Simulation summary

r2SCAN run on Fr2Si4O9 in P-1 finished: ρ = 4.14 g/cc, E_hull (compound itself excluded from the hull) = -14 meV atom⁻¹
r2SCAN+rVV10 run on Pb4SnSe5 in I4/m, No. 87 finished: formation energy = -0.62 eV per atom
r2SCAN run on CdIn3AsSe4 in P1, No. 1 finished: clamped-ion dielectric permittivity ε(∞) = 7.53
HSE06 run on BaSnGeSbAs in P42 finished: formation energy = -0.49 eV per atom
r2SCANh run on KLiSn2Te3 in Pmn2_1, No. 31 finished: calculated smallest direct band-gap energy E_g,dir = 1.12 eV, calculated E_g^SOC = 0.53 eV, ρ = 4.87 g/cc, E_hull (compound itself excluded from the hull) = 41 meV atom⁻¹
r2SCAN+rVV10 run on AgGaAl2 in R-3m, No. 166 finished: formation energy = 0.02 eV per atom
r2SCAN+U run on NiTeO3 in R-3 finished: maximum local magnetic moment = 1.70 μB, volume magnetization μ_0M = 0.00 T, energy change from FM to the most stable non-FM ordering = -9 meV per magnetic atom; vs measured: NiTeO3 (Pnma): ordered moment 1.88 μB (for Ni, along b, 2.5 K, neutron powder diffraction)
HSEsol run on CdAu2SnS4 in C2/c, No. 15 finished: calculated smallest direct band-gap energy E_g,dir = 1.38 eV, ρ = 6.76 g/cc, E_hull (compound itself excluded from the hull) = 37 meV atom⁻¹
Boltzmann transport at a constant relaxation time (r2SCAN's bands fitted to HSE06's, with spin-orbit coupling) run on Cu2AuVSe4 in P3_1, No. 144, temperature: 600, bands: hse06, doping: 19 finished: thermopower at n = 10¹⁹ cm⁻³ and T = 600 K within the constant scattering time approximation = -570 μV/K, electron conductivity effective mass at 600 K and a carrier concentration of 10¹⁹ cm⁻³ = 10.23 m_e, N_v*K* for 10¹⁹ electrons/cm³ at T = 600 K = 0.3, maximum n-type power factor at 600 K (τ = 10 fs) = 7.3 μW/(cm K²), (S²σ)_max for electron doping along the highest-PF axis (CRTA, τ = 10 fs, T = 600 K) = 8.0 μW/(cm K²), thermoelectric power factor (PF) anisotropy ratio, best/worst axis, with electron doping optimized for the best axis (T = 600 K) = 1.2
r2SCAN+U run on TaV3O7 in P1, No. 1 finished: formation energy = -2.73 eV per atom
r2SCAN run on AlTaO4 in C2/m, No. 12 (remark: with a line 97% as strong at 241 cm⁻¹) finished: Raman shift of the strongest line from 120 to 400 cm⁻¹ = 283 cm⁻¹
Boltzmann equation in r2SCAN+rVV10 run on Cs6TaVTe8 in Pmn2_1, No. 31, temperature: 300 finished: average lattice thermal conductivity at 300 K (r2SCAN+rVV10) = 0.18 W/(m·K), smallest principal value of the lattice thermal conductivity tensor at 300 K from the Boltzmann transport equation with r²SCAN = 0.16 W/(m·K), max-to-min anisotropy ratio of the phonon thermal conductivity at 300 K from r²SCAN BTE calculations = 1.21, mean fractional phonon linewidth at T = 300 K from r²SCAN Boltzmann transport calculations = 7.14 %, off-diagonal fraction κ_OD/κ_L at 300 K (BTE, r2SCAN) = 62.35 %
r2SCAN run on CaAl3 in R-3m, No. 166 finished: formation energy = -0.26 eV per atom
Boltzmann equation in PET-OMat, on a structure that the potential relaxed and DFT didn't run on BaCu2Ge2O7 in Pnma, temperature: 300 finished: average lattice thermal conductivity at 300 K from the Boltzmann transport equation with a machine-learned potential = 2.41 W/(m·K), lattice thermal conductivity along the most conductive direction at 300 K from the Boltzmann transport equation with a machine-learned potential = 2.96 W/(m·K), smallest principal value of the MLIP-based BTE lattice thermal conductivity tensor at 300 K = 1.77 W/(m·K), κ_L,max/κ_L,min at 300 K (MLIP, BTE) = 1.67, isotropic average of κ_l at 300 K in the absence of isotopic disorder (MLFF-based Boltzmann transport calculation) = 2.42 W/(m·K), mean frequency-normalised phonon linewidth at 300 K from MLIP-based Boltzmann transport = 2.27 %
PBEsol run on Ru4Os5Ga3Al3Si9 in P-1, No. 2 finished: magnetic moment = 0.00 μB per atom
G0W0@r2SCAN run on Cu2Au in Cmmm, No. 65 finished: G0W0 quasiparticle lifetime of electrons 2 eV above the Fermi level = 14.3 fs, G0W0 electron inelastic scattering length at 2 eV = 19.2 nm, G0W0 electron inelastic scattering length at 5 eV = 3.7 nm, G0W0 hole lifetime at 2 eV = 21.3 fs, inelastic mean free path (IMFP) of 2 eV holes from G₀W₀ = 3.6 nm
r2SCAN+rVV10 with independent particles and HSE06's gap, at long wavelengths run on Ba16GeO17 in P21/m finished: IPA birefringence Δn(0) in the static limit = 0.102, static refractive index in the independent-particle approximation = 1.99
HSE06 run on Li2CdGa2O5 in C222, No. 21 finished: atomic volume = 11.8 Å³/atom
r2SCAN run on SrLaOs2Ir2Si4 in P-4m2, No. 115 finished: ρ = 10.19 g/cc, E_hull (compound itself excluded from the hull) = 3 meV atom⁻¹, cohesive energy = 6.33 eV per atom, electronic density of states at the Fermi level N(E_F) = 0.30 per eV per atom
r2SCAN run on ZnGaGeN3 in C2221, temperature: 300 finished: κ_L along c at 300 K (r2SCAN-BTE) = 78.05 W/(m·K)
HSE06 run on CdZnTeS in Pmm2 finished: formation energy = -0.67 eV per atom
r2SCAN run on TaW2GeSi5 in I4mm, No. 107 finished: ρ = 10.03 g/cc, E_hull (compound itself excluded from the hull) = 64 meV atom⁻¹, cohesive energy = 5.95 eV per atom, electronic density of states at the Fermi level N(E_F) = 0.18 per eV per atom
revTPSS run on TaV2Si6 in C222, No. 21 finished: atomic volume = 13.1 Å³/atom
an optimally tuned hybrid (PBE-based) run on ordered ZnTe0.5S0.5 in I-42d, No. 122 finished: tuned SR EXX fraction = 33.6 %, spread of the WF selected for tuning = 3.60 Å²